Within PET-OMat-S (machine-learned potential), Mg2HgZnTe4 [Cm] is found to have a shear modulus (Hill average) of 14.00 GPa and a Young's modulus (Hill average) of 37.10 GPa.
Within LDA, trigonal MgBe<sub>2</sub>As<sub>2</sub> [P-3m1, #164] is found to have a shear modulus (Hill average) of 49.81 GPa, a Young's modulus (Hill average) of 125.0 GPa, an elastic constant C11 of 180.9 GPa, an elastic constant C12 of 46.06 GPa and an elastic constant C13 of 36.13 GPa.
orthorhombic Zr<sub>2</sub>VRu<sub>3</sub>Si<sub>3</sub> [Amm2, #38] was studied in SevenNet-0 (machine-learned potential), where its shear modulus (Hill average) equals 46.06 GPa, its Young's modulus (Hill average) equals 127.6 GPa, its Poisson's ratio (Hill average) equals 0.385, its longitudinal speed of sound in a polycrystal equals 5.749 km/s, its transverse speed of sound in a polycrystal equals 2.484 km/s and its elastic Debye temperature equals 336.2 K.
Within PET-MAD-S 1.6 (machine-learned potential), orthorhombic TaSi<sub>4</sub>C<sub>5</sub> [Imm2, #44] is found to have a shear modulus (Hill average) of 125.5 GPa, a Young's modulus (Hill average) of 313.3 GPa, a Poisson's ratio (Hill average) of 0.248, a longitudinal speed of sound in a polycrystal of 8.409 km/s, a transverse speed of sound in a polycrystal of 4.865 km/s and an elastic Debye temperature of 721.4 K.
Within MACE-MPA-0 (machine-learned potential), CoCuAl [I4mm] is found to have a shear modulus (Hill average) of 64.19 GPa, a Young's modulus (Hill average) of 168.7 GPa, an elastic constant C11 of 188.3 GPa, an elastic constant C12 of 135.7 GPa, an elastic constant C13 of 131.5 GPa and an elastic constant C33 of 184.9 GPa.
monoclinic MgInGaSnN<sub>4</sub> [Pm, #6] was studied in PBEsol, where its shear modulus (Hill average) equals 66.51 GPa and its Young's modulus (Hill average) equals 172.3 GPa.
cubic cobalt [Fm-3m, #225] was studied in CHGNet 0.3.0 (machine-learned potential), where its shear modulus (Hill average) equals 45.79 GPa, its Young's modulus (Hill average) equals 122.0 GPa, its elastic constant C11 equals 146.2 GPa, its elastic constant C12 equals 108.3 GPa, its elastic constant C44 equals 81.53 GPa and its Poisson's ratio (Hill average) equals 0.332. Experiment gives it a Young's modulus of 199.7 GPa (β (fcc), 298 K), a C11 of 225 GPa (298 K), a C12 of 160 GPa (298 K), a C44 of 92 GPa (298 K) and a Poisson's ratio of 0.337 (β (fcc), 298 K). Experiment gives Co (P63/mmc) a shear modulus of 76.5 GPa.
hexagonal TiMoS<sub>4</sub> [P-6m2, #187] was studied in PBE+D3(BJ), where its shear modulus (Hill average) equals 31.51 GPa, its Young's modulus (Hill average) equals 79.63 GPa, its elastic constant C11 equals 187.6 GPa, its elastic constant C12 equals 59.73 GPa, its elastic constant C13 equals 10.91 GPa and its elastic constant C33 equals 61.14 GPa.
Within PET-OMat-S (machine-learned potential), tetragonal NbWCrSi<sub>6</sub> [I4mm, #107] is found to have a shear modulus (Hill average) of 141.9 GPa, a Young's modulus (Hill average) of 340.1 GPa, an elastic constant C11 of 303.9 GPa, an elastic constant C12 of 133.6 GPa, an elastic constant C13 of 100.5 GPa and an elastic constant C33 of 419.9 GPa.
orthorhombic titanium trialuminide [Pmm2, #25] was studied in EAM (force field), where its shear modulus (Hill average) equals 42.60 GPa, its Young's modulus (Hill average) equals 112.8 GPa, its energy relative to the I4/mmm structure equals 50.99 meV/atom, its Poisson's ratio (Hill average) equals 0.324, its longitudinal speed of sound in a polycrystal equals 7.155 km/s and its transverse speed of sound in a polycrystal equals 3.653 km/s. Experiment gives TiAl3 (I4/mmm) a Poisson's ratio of 0.18. Experiment gives TiAl3 (tI8, I4/mmm) a shear modulus of 93 GPa (polycrystal, average of single-crystal constants). Experiment gives TiAl3 (I4/mmm) a Young's modulus of 215 GPa.
α-quartz silica was studied in MACE-MPA-0 (machine-learned potential), where its shear modulus (Hill average) equals 42.45 GPa, its Young's modulus (Hill average) equals 90.86 GPa, its elastic constant C11 equals 86.25 GPa, its elastic constant C12 equals 1.55 GPa, its elastic constant C13 equals 12.37 GPa and its elastic constant C33 equals 93.43 GPa. Measurements on it find a shear modulus of 44.3 GPa (295 K, Voigt-Reuss-Hill average of measured elastic constants), a Young's modulus of 76 GPa (quartz, single crystal, whisker, along whisker axis), a C11 of 85.1 GPa (quartz, single crystal, 293 K), a C12 of 6.7 GPa (quartz, single crystal), a C13 of 11.91 GPa (quartz, trigonal, single crystal, 298 K) and a C33 of 107.2 GPa (alpha quartz, single crystal).
CoPd2Si6 [Immm] was studied in PET-OMat-S (machine-learned potential), where its shear modulus (Hill average) equals 18.33 GPa, its Young's modulus (Hill average) equals 52.60 GPa, its Poisson's ratio (Hill average) equals 0.435, its longitudinal speed of sound in a polycrystal equals 5.409 km/s, its transverse speed of sound in a polycrystal equals 1.836 km/s and its elastic Debye temperature equals 252.4 K.
Within PET-MAD-S 1.6+D3(BJ) (machine-learned potential), orthorhombic Mg<sub>4</sub>HgTe<sub>5</sub> [Imm2, #44] is found to have a shear modulus (Hill average) of 12.10 GPa, a Young's modulus (Hill average) of 32.75 GPa, a Poisson's ratio (Hill average) of 0.354, a longitudinal speed of sound in a polycrystal of 3.389 km/s, a transverse speed of sound in a polycrystal of 1.613 km/s and an elastic Debye temperature of 167.7 K.
hcp Mg [P63/mmc] was studied in MEAM (force field), where its shear modulus (Hill average) equals 18.91 GPa, its Young's modulus (Hill average) equals 48.46 GPa, its energy relative to the R-3m structure equals -2.79 meV/atom, its Poisson's ratio (Hill average) equals 0.282, its longitudinal speed of sound in a polycrystal equals 5.976 km/s and its transverse speed of sound in a polycrystal equals 3.295 km/s. In experiments on it, the shear modulus is 16.2 GPa, the Young's modulus is 44.1 GPa (298 K), the Poisson's ratio is 0.29 (isotropic), the longitudinal speed of sound is 5770 m/s (mean value) and the transverse speed of sound is 3050 m/s (mean value).
Within SevenNet-l3i5 (machine-learned potential), monoclinic Sr<sub>3</sub>Si<sub>2</sub>P<sub>4</sub> [C2/c, #15] is found to have a shear modulus (Hill average) of 25.16 GPa, a Young's modulus (Hill average) of 64.07 GPa, a Poisson's ratio (Hill average) of 0.273, a longitudinal speed of sound in a polycrystal of 4.989 km/s, a transverse speed of sound in a polycrystal of 2.787 km/s and an elastic Debye temperature of 314.9 K.
Within SevenNet-l3i5 (machine-learned potential), orthorhombic ZrTa<sub>3</sub>Si<sub>8</sub> [Amm2, #38] is found to have a shear modulus (Hill average) of 59.21 GPa, a Young's modulus (Hill average) of 159.0 GPa, a Poisson's ratio (Hill average) of 0.343, a longitudinal speed of sound in a polycrystal of 5.675 km/s, a transverse speed of sound in a polycrystal of 2.777 km/s and an elastic Debye temperature of 372.6 K.